Calculated properties

Calculations on the (100) surface plane of FrCdP (P4/nmm, No. 129) (11.2 Å thick film) with HSE06 yield an ionization potential of 3.2 eV. With r²SCAN, we obtain for MgCd2S2Te (P3m1) a cell volume per atom of 28 A^3/atom. Calculations on a substitutional Br impurity at the S site in Lu2FeS4 (Fd-3m, No. 227) (1-in-16 replacement) with r²SCAN yield a total spin magnetic moment of the cell of 15.01 μB. Calculations on orthorhombic La2CoO4 with r²SCAN yield a cell volume per atom of 14 A^3/atom. Experiment gives it a volume of 13.50 Å³/atom (diffraction). Calculations on the (110) surface plane of Heusler TiPd2Al (Fm-3m, No. 225) (15.3 Å thick film) with r²SCAN yield a density of states within about 0.2 eV of the Fermi energy of 0.677 states/eV per atom. Calculations on Cs3RbK2Sb2 (P3m1, No. 156) with PET-MAD-S 1.6+D3(BJ) (machine-learned potential) (remark: without LO-TO splitting) yield a top zone-centre optical mode of 119 cm-1. With AM05, we obtain for a substitutional Li impurity at the Pd site in Y3Pd2Zn (P4/mmm, No. 123) (1-in-8 replacement) (remark: doubtful: it includes the strain energy of another functional's geometry) a substitution energy E_sub of 1.7 eV. Calculations on a substitutional Ni impurity at the Cu site in SrCu2O4 (I41/a, No. 88) (1-in-8 replacement) with r2SCAN+rVV10 yield a total spin magnetic moment of the cell of 1 μB and a maximum local spin moment of 0.755 μB. With r²SCAN, we obtain for ScCuB (Cmcm) a unit-cell edge length a of 3.440 Å, a b-axis lattice constant of 13.94 Å, a unit-cell edge length c of 3.126 Å, a D_calc of 5.288 g/cm^3, a mean distance to the closest neighbouring atom of 2.233 Å and a shortest nearest-neighbor distance of 1.772 Å. Calculations on the (10-11) surface of Ti7Sn4 (R-3m) (9.5 Å film) with r2SCAN+D3(BJ)-ATM yield a specific surface energy of 1.9 J/m2. With r2SCAN+rVV10, we obtain for a substitutional As impurity at the Se site in Cu2InAlS2Se2 (C2, No. 5) (1-in-10 replacement) a total spin magnetic moment of the cell of 0.926 μB and a maximum local spin moment of 0.142 μB. Calculations on the (110) surface of BiO2 (C2/c) (5.9 Å film) with PBEsol yield a specific surface energy of 1.0 J/m2. Calculations on the (10-10) surface plane of CsSnBi (P63mc, No. 186) (7.9 Å thick film) with vdW-DF3-opt1 (remark: doubtful: it includes the strain energy of another functional's geometry) yield a specific surface energy of 0.5 J/m2. With r²SCAN, we obtain for the (001) surface plane of K2IrCl2Br4 (C2/m, No. 12) (17.5 Å thick film) a mean distance to the closest neighbouring atom of 2.620 Å, a slab thickness between the outermost nuclei of 14.78 Å and a shortest nearest-neighbor distance of 2.306 Å. Calculations on Ge substituting for Si (site 1 of 6) in PtSi3As2 (P1) (1 in 18) with r2SCAN-L (remark: doubtful: it includes the strain energy of another functional's geometry) yield a substitution energy E_sub of 0.2 eV. Calculations on Sc2Mn2FeCo3C2 (Fmmm, No. 69) with PET-OMat-S (machine-learned potential) yield a polycrystalline transverse sound velocity of 3.610 km/s and an elastic Debye temperature θD of 533.3 K.